First-principles data

According to DFT (LDA), orthorhombic PtNi3 (Pmmm, #47) (+2.4% axial strain along [010] at fixed cross-section) has a net magnetic moment μ of 0.54 μ_B/atom. When unstrained Ni0.75Pt0.25 (alloy) is measured, the saturation moment per atom is 0.44 μB.
At the vdW-DF-cx level, CuFe2Co2Ni7 (P-4m2) shows a net magnetic moment μ of 1.02 μ_B/atom.
According to rSCAN, orthorhombic Ti2TaVO8 (Pmm2, #25) (under +4.5% shear between [100] and [001]) has a net magnetic moment μ of 0.16 μ_B/atom.
According to BLYP, tetragonal MnFeCo (I4mm, #107) (-2% uniaxial strain parallel to [110]) (remark: doubtful) has a net magnetic moment μ of 0.48 μ_B/atom.
According to PBE+U, Ca2AsVO6 (Cmc21) has a net magnetic moment μ of 0.00 μ_B/atom.
According to r²SCAN+rVV10, orthorhombic iron orthotantalate (F222, #22) has a net magnetic moment μ of 0.00 μ_B/atom.
At the HSEsol level, orthorhombic CoNi3O4 (Cmmm, #65) (+3% uniaxial strain parallel to [001]) shows a net magnetic moment μ of 1.12 μ_B/atom.
According to DFT (r2SCAN), monoclinic Rb6Mn2O5 (C2/m, #12) has a net magnetic moment μ of 0.00 μ_B/atom.
According to WC, elpasolite Rb2KVF6 (-2.4% uniaxial strain parallel to [111]) has a net magnetic moment μ of 0.20 μ_B/atom.
At the DFT (r2SCAN) level, rhombohedral KCo2O3 (R-3m, #166) shows a net magnetic moment μ of 0.33 μ_B/atom.
According to BLYP, rhombohedral SrTi2HfO6 (R32, #155) (under 6 GPa pressure) has a net magnetic moment μ of 0.13 μ_B/atom.
At the PBE+U level, NiSeO3 (Pnma) shows a net magnetic moment μ of 0.00 μ_B/atom.
According to WC, monoclinic CrTiCN (Cm, #8) has a net magnetic moment μ of 0.00 μ_B/atom.
According to DFT-PBE, NbTi2O6 (P-3m1) has a net magnetic moment μ of 0.11 μ_B/atom.
At the WC level, tetragonal CrTaC2 (P4/mmm, #123) shows a net magnetic moment μ of 0.54 μ_B/atom.
At the rev-vdW-DF2 level, Cr2OSI2 (Pmm2) shows a net magnetic moment μ of 1.00 μ_B/atom.
According to LAK, rhombohedral Mo3Fe3Ga2 (R-3m, #166) has a net magnetic moment μ of 0.91 μ_B/atom.
At the hybrid DFT (HSE06) level, hexagonal K6MnO4 (P63mc, #186) (in the ferromagnetic phase) shows a net magnetic moment μ of 0.45 μ_B/atom.
At the DFT-PBE level, cubic BaCoP (P213, #198) shows a net magnetic moment μ of 0.00 μ_B/atom.
At the WC level, a sheet of MgFeClBr3 shows a net magnetic moment μ of 0.67 μ_B/atom.
According to rev-vdW-DF2, Ni (Fm-3m) has a net magnetic moment μ of 0.64 μ_B/atom. When it is measured, the saturation moment per atom is 0.6 μB (bulk).
At the PW91 level, B2 NiMn (Pm-3m, #221) (-4.5% uniaxial strain parallel to [111]) shows a net magnetic moment μ of 2.15 μ_B/atom.
According to DFT (LDA), tetragonal ScTa2Fe (P4/mmm, #123) has a net magnetic moment μ of 0.13 μ_B/atom.
At the vdW-DF-C09 level, tetragonal iron dibromide (P42/mnm, #136) (remark: not the ground state) shows a net magnetic moment μ of 1.33 μ_B/atom. In the lab, FeBr2 (P-3m1) shows a saturation moment per atom of 1.416 μB (in a saturating field, 4.2 K, magnetization above the metamagnetic transition at 3.15 T).
According to DFT-PBE, orthorhombic TiVO4 (Cmmm, #65) (+3% (001) biaxial strain) has a net magnetic moment μ of 0.17 μ_B/atom.
According to DFT-PBEsol, orthorhombic lithium nitridoferrate(III) (Ibam, #72) (+1% axial strain along [010] at fixed cross-section) has a net magnetic moment μ of 0.13 μ_B/atom.
At the WC level, a two-dimensional structure of VNbS4 (ε = +2% along the shortest lattice translation, zero transverse strain) shows a net magnetic moment μ of 0.25 μ_B/atom.
According to PBE+U, monoclinic Na2Zr2MnF14 (C2/m, #12) has a net magnetic moment μ of 0.16 μ_B/atom.
According to PBE+U, monoclinic CsFe2O3 (C2/m, #12) has a net magnetic moment μ of 0.17 μ_B/atom.
According to DFT-PBEsol, CaTiCo10 (P6/mmm) (-4.5% biaxial strain in the (0001) plane) (remark: doubtful) has a net magnetic moment μ of 1.11 μ_B/atom.
At the LAK level, rhombohedral BiRuFe2O6 (R3, #146) shows a net magnetic moment μ of 0.10 μ_B/atom.
According to HSEsol, trigonal VSn2S4Se2 (P3m1, #156) has a net magnetic moment μ of 0.11 μ_B/atom.